Q: What does r2SCAN meta-GGA give for HfW₈Al [C2/m]?
A: The computed band-gap energy is 0.00 eV.

Task: estimate the r2SCAN meta-GGA result for Y12ScMg45 [R3m] (remark: the magnetic order is undecided).
Answer: magnetization M 0.02 μB/atom

Q: What does HSE06 hybrid DFT give for MgGa₂SnN₄ [P4̄2₁c]?
A: The computed E_g (direct) is 2.17 eV.

Q: What does r2SCAN meta-GGA give for PbGeWO5 [C2/m]?
A: The average volume per atom is 17.6 Å³/atom.

Q: What does r2SCAN meta-GGA give for KAlO2 [I-42d]?
A: The average volume per atom is 14.3 Å³/atom.
In the lab, KAlO2 (Pbca) shows a volume of 14.35 Å³/atom (300 K, diffraction).

Q: What does HSE06 hybrid DFT give for LiSc₂Ti₂N₅ [P1̄]?
A: The E_f is -1.72 eV atom⁻¹.

Task: estimate the r2SCAN meta-GGA result for KBaZrSbO6 [P4/nmm].
Answer: bulk modulus 167 GPa

Q: What does RPBE give for CsNi₂₀N₄ [P4/mmm] (remark: on (001))?
A: The potential of zero charge (RPBE) is -2.00 V and the RPBE electric double-layer capacitance is 9.0 μF/cm².

Task: estimate the RPBE result for Mg₃Co₂(2 1 0) surface [P4₁32].
Answer: E_ads(H) from RPBE -0.55 eV

Q: What does r2SCAN meta-GGA give for MnNb2O6 [P21/c]?
A: The maximum local magnetic moment is 4.21 Bohr magnetons, the μ_0M_s is 0.00 T and the energy advantage of parallel spin alignment over the best alternative arrangement is -7 meV per magnetic atom.

Task: estimate the r2SCAN+rVV10 result for Ra₂VO₂N₂H(0 0 1) surface [Pnma].
Answer: semilocal IP 3.70 eV and electron affinity χ from a semilocal functional 0.34 eV

Q: What does r2SCAN meta-GGA give for Sc₂Co₃Ga(011̄2) surface [P3̄m1]?
A: The specific surface energy is 1.71 J m⁻².

Q: What does DFT (PBEsol) give for TlNbO3 [P4mm]?
A: The crystallographic density D_x is 7.29 g/cm^3 and the E_compound − E_competing phases is 44 meV per atom.

Q: What does r2SCAN meta-GGA give for VBO₄ [C222₁]?
A: The E_f is -2.48 eV atom⁻¹.

Q: What does r2SCAN meta-GGA give for Ga₂Si₂O₇ [P1̄]?
A: The crystallographic density D_x is 4.22 g/cm^3 and the energy of cohesion is 5.74 eV atom⁻¹.

Q: What does HSEsol give for stannite Cu₂ZnSiTe₄?
A: The computed E_g (direct) is 1.18 eV, the crystallographic density D_x is 5.84 g/cm^3 and the E_compound − E_competing phases is -8 meV per atom.
Experiment gives it a band gap of 1.47 eV (stannite, 300 K, direct) and a density of 5.77 g/cm³ (stannite, 300 K, X-ray).